1. Ga₆AlSb₇ (space group Cm): hybrid DFT (HSE06) calculated largest energy gap near the Fermi level 0.914 eV, calculated energy of the lowest unoccupied state relative to the highest occupied state 0.914 eV
2. Cd₂OS (space group Pnma), neutral vacancy on the S sublattice (V(S)), cell size N_atoms = 32: DD-r2SCANH calculated largest energy gap near the Fermi level 1.181 eV, calculated energy of the lowest unoccupied state relative to the highest occupied state 1.181 eV
3. Sr₃La₄O₉ (space group R3): hybrid DFT (HSE06) calculated largest energy gap near the Fermi level 4.626 eV, calculated energy of the lowest unoccupied state relative to the highest occupied state 4.626 eV
4. Cu₂TeBr₆ (space group R3̄): DD-PBE0 calculated largest energy gap near the Fermi level 2.272 eV, calculated energy of the lowest unoccupied state relative to the highest occupied state 2.272 eV
5. tetragonal double perovskite Cs₂AgAuCl₆, F-for-Cl substitution (F(Cl)) (next to 1 Ag), substitution level 1/24: r2SCAN0 (remark: doubtful) calculated largest energy gap near the Fermi level 2.259 eV
6. Rb3NbSe3Te (space group R3m), neutral Nb-on-Te antisite, 32-atom cell: DFT (r2SCAN) calculated largest energy gap near the Fermi level 0.819 eV, calculated energy of the lowest unoccupied state relative to the highest occupied state 0.819 eV
7. Y₂ZrO₅ (space group C2/c), N-for-O substitution (N(O)) (site 3 of 3), substitution level 1/20: B1WC (remark: doubtful) calculated largest energy gap near the Fermi level 2.566 eV
8. magnesium cyanamide (space group R3̄m): hybrid DFT (HSE06) calculated largest energy gap near the Fermi level 5.083 eV, calculated energy of the lowest unoccupied state relative to the highest occupied state 5.083 eV
9. In₄GaAl₂As₇ (space group R3m), neutral native In interstitial (Inᵢ), cell size N_atoms = 42: r2SCAN+D3(BJ)-ATM calculated largest energy gap near the Fermi level 0.311 eV, calculated energy of the lowest unoccupied state relative to the highest occupied state 0.000 eV
10. perovskite LaZrNO₂, P-for-N substitution (P(N)), substitution level 1/8: hybrid DFT (HSE06) calculated largest energy gap near the Fermi level 2.577 eV, calculated energy of the lowest unoccupied state relative to the highest occupied state 2.577 eV [experiment: undoped LaZrNO2 (Pnma): band gap = 2.8 eV]
11. Y₆ScAlN₈ (space group P2/m), neutral Sc-on-Y antisite defect (Sc(Y)) (site 4 of 4), cell size N_atoms = 32: HISS+SOC calculated largest energy gap near the Fermi level 1.709 eV, calculated energy of the lowest unoccupied state relative to the highest occupied state 1.709 eV
12. molybdenum(VI) oxide (space group Pnna): hybrid DFT (HSE06) calculated largest energy gap near the Fermi level 2.770 eV, calculated energy of the lowest unoccupied state relative to the highest occupied state 2.770 eV [experiment: MoO3 (orthorhombic alpha-MoO3, Pnma): band gap = 3.2 eV]
13. Ag₂CdSnS₂Se₂ (space group Fmm2): DFT (PBEsol) (remark: doubtful) calculated largest energy gap near the Fermi level 0.255 eV
14. cubic magnesium peroxide, Br-for-O substitution (Br(O)), substitution level 1/32: DFT (LDA) (remark: doubtful) calculated largest energy gap near the Fermi level 1.519 eV [experiment: MgO2 (Pa-3): optical gap = 4.41 eV (nanostructure, UV-Vis absorption)]
15. La2YLuO6 (space group R3), neutral O vacancy (site 1 of 2), 30-atom cell: B3PW91 calculated largest energy gap near the Fermi level 3.203 eV, calculated energy of the lowest unoccupied state relative to the highest occupied state 2.085 eV
16. Mg₃Cd₃Se₅Te (space group P3m1), P-for-Se substitution (P(Se)) (site 5 of 5), substitution level 1/20: r2SCANh calculated largest energy gap near the Fermi level 1.245 eV, calculated energy of the lowest unoccupied state relative to the highest occupied state 0.056 eV, max. atomic spin moment ms 0.231 μB